Calculated properties

AgCuCdSiS4 (I-4) by r²SCAN -> modulus of rigidity 23 GPa, modulus of elasticity 63 GPa
Ta11RuSi24 (C2) by GGA-PBEsol -> modulus of rigidity 148 GPa, modulus of elasticity 356 GPa
brannerite-type manganese metavanadate by r²SCAN -> modulus of rigidity 44 GPa, modulus of elasticity 110 GPa
AuSn3 (I-42m) by r2SCAN+rVV10 -> modulus of rigidity 19 GPa, modulus of elasticity 51 GPa
Ti3NbC4 (Cmmm) by r2SCAN+rVV10 -> modulus of rigidity 211 GPa, modulus of elasticity 506 GPa; vs observed: Ti0.75Nb0.25C (alloy, Fm-3m): Young's modulus 497 GPa (nanoindentation)
Ho2IrGa3 (Cm) by r²SCAN -> modulus of rigidity 47 GPa, modulus of elasticity 122 GPa
AgGa5O8 (F-43m) by r²SCAN -> modulus of rigidity 41 GPa, modulus of elasticity 115 GPa
Sr8Cr7O28(SeO4) (P1) by r²SCAN -> modulus of rigidity 29 GPa, modulus of elasticity 75 GPa
Ta5Mo (P4/mmm) by r2SCAN+rVV10 -> modulus of rigidity 66 GPa, modulus of elasticity 181 GPa
Sc6Ru5Sn (Immm) by r²SCAN -> modulus of rigidity 64 GPa, modulus of elasticity 166 GPa
Sr2NbO4 (Cmce) by r²SCAN -> modulus of rigidity 62 GPa, modulus of elasticity 161 GPa
BaNiSi (P21/c) by r²SCAN -> modulus of rigidity 23 GPa, modulus of elasticity 58 GPa
LuIrSi (Pnma) by r²SCAN -> modulus of rigidity 93 GPa, modulus of elasticity 235 GPa
NdBi2O4I (P4/mmm) by r²SCAN -> modulus of rigidity 38 GPa, modulus of elasticity 96 GPa
Ag2CdGaSe4 (Pmn21) by r2SCAN+rVV10 -> modulus of rigidity 10 GPa, modulus of elasticity 28 GPa
CuAl8 (I4/mmm) by r²SCAN -> modulus of rigidity 50 GPa, modulus of elasticity 129 GPa
Sr5Ta4O15 (P-3c1) by r²SCAN -> modulus of rigidity 66 GPa, modulus of elasticity 170 GPa
Zr8O3N (C2/m) by r²SCAN -> modulus of rigidity 100 GPa, modulus of elasticity 251 GPa
NiSnS (P213) by r²SCAN -> modulus of rigidity 65 GPa, modulus of elasticity 162 GPa
TiNiSi-type MnNiSi by r2SCAN+rVV10 -> modulus of rigidity 91 GPa, modulus of elasticity 231 GPa
Nd5Tl2Te2 (Cmce) by r2SCAN+rVV10 -> modulus of rigidity 24 GPa, modulus of elasticity 63 GPa
SrCo2As2 (I4/mmm) by r²SCAN -> modulus of rigidity 42 GPa, modulus of elasticity 105 GPa
Y2NiGe (P21/m) by r²SCAN -> modulus of rigidity 45 GPa, modulus of elasticity 113 GPa
Ti2Ta4Nb5 (P-1) by r2SCAN+rVV10 -> modulus of rigidity 44 GPa, modulus of elasticity 122 GPa
Ni16Sn15GeO48 (R3) by r2SCAN+U -> modulus of rigidity 83 GPa, modulus of elasticity 217 GPa
Pt3Cu2 (R-3m) by r²SCAN -> modulus of rigidity 77 GPa, modulus of elasticity 208 GPa
CeFe2Si2 (I4/mmm) by r²SCAN -> modulus of rigidity 68 GPa, modulus of elasticity 171 GPa
Ag8Cu8Hg7NiGe8S32 (C2) by r²SCAN -> modulus of rigidity 22 GPa, modulus of elasticity 60 GPa
Zr4AlN2 (Cmcm) by r²SCAN -> modulus of rigidity 99 GPa, modulus of elasticity 249 GPa
Cu2HgSe3 (Cc) by r2SCAN+rVV10 -> modulus of rigidity 12 GPa, modulus of elasticity 33 GPa
SrReN3 (C2/c) by r²SCAN -> modulus of rigidity 32 GPa, modulus of elasticity 83 GPa
scheelite scandium vanadate by r²SCAN -> modulus of rigidity 52 GPa, modulus of elasticity 143 GPa